- tetragonal CdZn2S2Se (space group No. 119): PBEsol unit cell dimension a 3.951 Å, c 16.95 Å, calculated density 4.849 g cm⁻³, mean nearest-neighbour distance 2.387 Å, shortest center-to-vertex distance in the Zn coordination polyhedron 2.344 Å, longest center-to-vertex distance in the Zn coordination polyhedron 2.434 Å
- tetragonal Si5C (space group No. 119): r2SCAN unit cell dimension a 3.580 Å, c 15.43 Å, calculated density 2.559 g cm⁻³, mean nearest-neighbour distance 2.168 Å, shortest center-to-vertex distance in the C coordination polyhedron 2.050 Å, longest center-to-vertex distance in the C coordination polyhedron 2.050 Å
- C14 ScOs2, +0.5% uniaxial deformation along [1-100]: r2SCAN (remark: doubtful: the k-mesh, or the interpolation on it, may be too coarse) unit cell dimension a 5.184 Å, c 8.572 Å [experiment: unstrained ScOs2 (hexagonal Laves C14, MgZn2-type, P63/mmc): a = 5.179, c = 8.484 Å (300 K, powder XRD)]
- monoclinic yttrium scandium indium nitride YSc4In3N8 (space group No. 6), ε_biax = -2% in the (001) plane: PBEsol unit cell dimension a 5.518 Å, unit-cell parameter b 3.192 Å, c 10.83 Å, calculated density 6.395 g cm⁻³, mean nearest-neighbour distance 2.240 Å, shortest center-to-vertex distance in the In coordination polyhedron 2.262 Å
- orthorhombic cesium oxide CsO (space group No. 71), +1% uniaxial deformation along [001]: PBEsol unit cell dimension a 4.275 Å, unit-cell parameter b 6.348 Å, c 7.522 Å, calculated density 4.845 g cm⁻³, mean nearest-neighbour distance 2.206 Å, shortest center-to-vertex distance in the Cs coordination polyhedron 2.919 Å [experiment: CsO (Immm): a = 4.322 Å (experimental cell quoted beside DFT, on the paper's own axes); unstrained CsO (Immm): density = 4.74 g/cm³ (powder, X-ray density)]
- rhombohedral ordered PbS0.5Se0.5 (space group No. 166), ε_biax = -0.75% in the (0001) plane: PBE unit cell dimension a 4.289 Å, c 21.34 Å, calculated density 7.700 g cm⁻³, mean nearest-neighbour distance 3.029 Å, shortest center-to-vertex distance in the Se coordination polyhedron 3.088 Å, longest center-to-vertex distance in the Se coordination polyhedron 3.088 Å
- monoclinic Ni4Pb2O9F2 (space group No. 12): PBE+U unit cell dimension a 14.43 Å, unit-cell parameter b 3.836 Å, c 10.18 Å, angle β between the conventional lattice vectors a and c 134.4 degrees
- rhombohedral ordered InP0.5Sb0.5 (space group No. 166), ε_biax = +1% in the (0001) plane: PBEsol unit cell dimension a 3.971 Å, c 20.96 Å, calculated density 6.655 g cm⁻³, mean nearest-neighbour distance 2.813 Å, shortest center-to-vertex distance in the P coordination polyhedron 2.738 Å, longest center-to-vertex distance in the P coordination polyhedron 2.738 Å
- rhombohedral copper indium oxide CuInO2 (space group No. 160): PBE unit cell dimension a 3.476 Å, c 16.37 Å, calculated density 6.119 g cm⁻³, mean nearest-neighbour distance 2.077 Å, shortest center-to-vertex distance in the In coordination polyhedron 2.118 Å, longest center-to-vertex distance in the In coordination polyhedron 2.140 Å
- trigonal AuCu2 intermetallic (space group No. 164): LDA unit cell dimension a 2.720 Å, c 6.203 Å, calculated density 13.54 g cm⁻³, mean nearest-neighbour distance 2.519 Å, shortest center-to-vertex distance in the Cu coordination polyhedron 2.439 Å, longest center-to-vertex distance in the Cu coordination polyhedron 2.720 Å
- Mo2SSe3 (space group P3m1), -1% biaxial strain in the (0001) plane: r2SCAN+D3(BJ) unit cell dimension a 3.234 Å, c 12.89 Å, calculated density 6.555 g cm⁻³, mean nearest-neighbour distance 2.479 Å, shortest center-to-vertex distance in the S coordination polyhedron 2.408 Å, longest center-to-vertex distance in the S coordination polyhedron 2.408 Å
- tetragonal lanthanum cobalt germanide LaCo2Ge2 (space group No. 139), at 8 GPa: LDA unit cell dimension a 3.903 Å, c 10.01 Å, calculated density 8.758 g cm⁻³, mean nearest-neighbour distance 2.434 Å, mean bond length between the Co site and its 4 nearest neighbours 2.276 Å [experiment: LaCo2Ge2 (I4/mmm) at ambient pressure: a = 4.11, c = 10.26 Å (powder X-ray diffraction)]
- tetragonal lead tin titanium oxide Pb2SnTiO6 (space group No. 99), ε_biax = -1.5% in the (001) plane: PBE unit cell dimension a 5.584 Å, calculated density 7.878 g cm⁻³, mean nearest-neighbour distance 2.049 Å, shortest center-to-vertex distance in the Ti coordination polyhedron 1.739 Å, longest center-to-vertex distance in the Ti coordination polyhedron 1.739 Å
- monoclinic Sb4Se3SI4 (space group No. 6), +2% uniaxial deformation along [100]: PBE+D3(BJ) unit cell dimension a 8.759 Å, unit-cell parameter b 4.090 Å, c 10.26 Å, calculated density 5.710 g cm⁻³, mean nearest-neighbour distance 2.789 Å, shortest center-to-vertex distance in the Se coordination polyhedron 2.639 Å
- orthorhombic Si4C3Ge (space group No. 25), at 6 GPa: rev-vdW-DF2 unit cell dimension a 2.778 Å, unit-cell parameter b 2.986 Å, c 12.38 Å, calculated density 3.575 g cm⁻³, mean nearest-neighbour distance 1.947 Å, shortest center-to-vertex distance in the Si coordination polyhedron 1.811 Å
- hexagonal MoReS2Te2 (space group No. 187): PBE+D3(BJ) unit cell dimension a 3.375 Å, c 12.64 Å, calculated density 8.009 g cm⁻³, mean nearest-neighbour distance 2.553 Å